Calculated properties

Calculations on lanthanum aluminum germanide [I41md] with DFT (PBE) yield a unit cell dimension a of 4.370 Å, a unit-cell parameter c of 14.86 Å, a ρ_calc of 5.583 g/cm3 and a mean nearest-neighbour distance of 2.753 Å. As measured, it has a = 4.339, c = 14.821 Å (tetragonal, ordered alpha-ThSi2 derivative, single crystal, 300 K, powder XRD).

Calculations on Ruddlesden–Popper Nb2SrLi2O7 [I4/mmm] ((001) in-plane biaxial strain of +1.5%) with DFT (PBEsol) yield a unit cell dimension a of 4.006 Å, a unit-cell parameter c of 17.63 Å, a ρ_calc of 4.686 g/cm3, a mean nearest-neighbour distance of 2.035 Å, a smallest first-neighbour distance of strontium of 2.751 Å and a longest Sr bond length in the first coordination shell of 2.833 Å. When unstrained Nb2SrLi2O7 (I4/mmm) is measured, a = 3.958, c = 18.011 Å (diffraction).